GW (G0W0 from r²SCAN) predicts that rhombohedral LiFeSn2O6 [R3, no. 146] (remark: not the ground state) has a theoretical band gap of 3.63 eV.
As measured, SrCN2 (R-3m) has a volume of 17.12 Å³/atom (293 K, diffraction). DFT-LDA gives β-SrCN2 a volume of 16.3 Å³/atom.
r²SCAN+D3(BJ) predicts that CdZnSnSe4 [I-4] (remark: without LO-TO splitting) has a highest zone-center phonon frequency of 247 cm-1.
HSE06+D3(BJ) predicts that AuSbS3 [Cmc21] has a volume of 22.7 Å³/atom.
GGA-PBEsol gives tetragonal K4GaI5 [I4, no. 79] (on the lattice of Rb4GaI5) (remark: without LO-TO splitting) a highest zone-center phonon frequency of 100 cm-1.
r²SCAN predicts that trigonal Pt7Ni2 [P-31m, no. 162] (+2.4% biaxial strain in the (11-20) plane) has a net magnetic moment of 0.45 μB/atom.
r²SCAN predicts that tetragonal PtNiCuAl3 [P4mm, no. 99] has a volume of 13.0 Å³/atom.
GGA-PBEsol gives alpha-CdP2 (-1.5% uniaxial strain along [010]) an energy relative to the unstrained cell of 0.958 meV/atom and a uniaxial stress, positive in tension of -0.885 GPa.
BEEF-vdW predicts that SrPtGe2 [R-3m] has a volume of 22.6 Å³/atom.
PET-MAD-S 1.6 (machine-learned potential) gives MoTiSiGe3 [C2] (-0.75% biaxial strain in the (010) plane) an energy relative to the unstrained cell of 2.131 meV/atom and a mean in-plane stress, positive in tension of -3.002 GPa.
GGA-PBEsol gives cubic In4Ni4Bi3Sb [P-43m, no. 215] a volume of 20.9 Å³/atom.
HSE predicts that Pt2SeS [Fmmm] has a volume of 20.1 Å³/atom.
Measurements on HgS (F-43m) find a volume of 25.05 Å³/atom (diffraction). HSE gives tetragonal HgS [P42/mnm, no. 136] a volume of 27.4 Å³/atom.
DFT-LDA gives BeHgCd2S4 [R3m] a theoretical smallest direct gap of 0.694 eV.
GGA-PBEsol gives trigonal BaSrCa2O2Se2 [P3m1, no. 156] a lowest optical phonon at the zone centre (negative if imaginary) of 50.66 cm⁻¹, a mean electronic relative permittivity of 4.327, a long-wavelength refractive index (mean over directions) of 2.080 and a birefringence (extraordinary less ordinary index) of -0.018.
HISS gives orthorhombic CdHg3S3Te [Pmn21, no. 31] a hole mass (harmonic mean over directions) of 0.248 m_e and an energy of mixing from Hg4S3Te and Cd4S3Te in the Pmn21 structure of 0.502 meV/atom.